First-principles data

DFT-LDA predicts that Mg3SSe2 (space group #164) has an E_form of -1.31 eV/atom.

MACE-MPA-0 (machine-learned potential) gives MoReS2Se2 (space group P-6m2) (remark: doubtful: it includes the strain energy of another functional's geometry) an E_form of -0.46 eV/atom.

GGA-PBEsol gives TlGaSSe (space group R3m) an E_form of -0.46 eV/atom.

DFT-LDA gives Pt3Zn3AlPb (space group #38) (remark: doubtful: it includes the strain energy of another functional's geometry) an E_form of -0.25 eV/atom.

rev-vdW-DF2 gives Sr2Pd2Mg (space group C2/c) (remark: doubtful: it includes the strain energy of another functional's geometry) an E_form of -0.53 eV/atom.

SevenNet-0 (machine-learned potential) gives HfZrPt6B (space group P4mm) an E_form of -0.91 eV/atom.

optB88-vdW gives Pt2NBr (space group P-4m2) an E_form of 0.36 eV/atom.

PET-OMAD-S+D3(BJ) (machine-learned potential) predicts that Cd2AsCl (space group #156) has an E_form of -0.26 eV/atom.

GGA-PBEsol gives Al6N5P (space group #156) an E_form of -1.15 eV/atom.

GGA-PBE predicts that GaAl3As4 (space group Cc) (remark: doubtful: it includes the strain energy of another functional's geometry) has an E_form of -0.46 eV/atom.

rSCAN predicts that TiWRu3Ni3 (space group #25) (remark: doubtful: it includes the strain energy of another functional's geometry) has an E_form of -0.18 eV/atom.

GGA-PBEsol gives In2Ga5P2Sb5 (space group #8) an E_form of -0.12 eV/atom.

GGA-PBE predicts that CaCuOTe (space group #63) has an E_form of -1.24 eV/atom.

SevenNet-l3i5 (machine-learned potential) gives MgLi (space group #166) an E_form of -0.02 eV/atom.

AM05 predicts that PbSi7 (space group Cm) (remark: doubtful: it includes the strain energy of another functional's geometry) has an E_form of 0.19 eV/atom.

r²SCAN predicts that KScZr2O6 (space group #38) (remark: doubtful: it includes the strain energy of another functional's geometry) has an E_form of -3.35 eV/atom.

GGA-PBE predicts that Ta3NbCo8 (space group #160) (spins ferromagnetic) has an E_form of -0.20 eV/atom.

PW91 predicts that Lu3InN4 (space group C2/c) (remark: doubtful: it includes the strain energy of another functional's geometry) has an E_form of -1.38 eV/atom.

PBE+D3 predicts that Ca2AgGe (space group #123) has an E_form of -0.54 eV/atom.

PW91 gives Pt4AgLiIn2 (space group P4/mmm) (remark: doubtful: it includes the strain energy of another functional's geometry) an E_form of -0.39 eV/atom.

r²SCAN gives HgZnPt2F12 (space group P-1) (remark: doubtful: it includes the strain energy of another functional's geometry) an E_form of -1.75 eV/atom.

r²SCAN predicts that NbWO5 (space group I4mm) has an E_form of -2.39 eV/atom.

GGA-PBEsol predicts that Ti3SeS2 (space group #187) has an E_form of -1.51 eV/atom.

MACE-MPA-0+D3(BJ) (machine-learned potential) predicts that Y2Sc3GaN6 (space group Cm) has an E_form of -1.63 eV/atom.

r²SCAN gives PdNi3Ag2Sn2 (space group #6) (remark: doubtful: it includes the strain energy of another functional's geometry) an E_form of -0.04 eV/atom.

PET-MAD-S 1.6 (machine-learned potential) gives SnMoS2Se2 (space group #10) (remark: doubtful: it includes the strain energy of another functional's geometry) an E_form of -0.45 eV/atom.

MACE-MPA-0 (machine-learned potential) gives PbSi5C3Ge3 (space group P3m1) (remark: doubtful: it includes the strain energy of another functional's geometry) an E_form of 0.16 eV/atom.

revTPSS predicts that lanthanum indate (LaInO3) (space group #156) (remark: doubtful: it includes the strain energy of another functional's geometry) has an E_form of -2.38 eV/atom.

DFT-LDA predicts that B2 CdAu (space group #221) has an E_form of -0.21 eV/atom. When CdAu (Pm-3m) is measured, the formation enthalpy is -37.8 kJ/mol.

MACE-MPA-0+D3(BJ) (machine-learned potential) gives sodium bismuthate (NaBiO3) (space group #161) an E_form of -1.35 eV/atom.

revTPSS predicts that CsY2CAs (space group #99) (remark: doubtful: it includes the strain energy of another functional's geometry) has an E_form of -0.41 eV/atom.

GGA-PBE gives Mg2HfSiO6 (space group #146) an E_form of -2.91 eV/atom.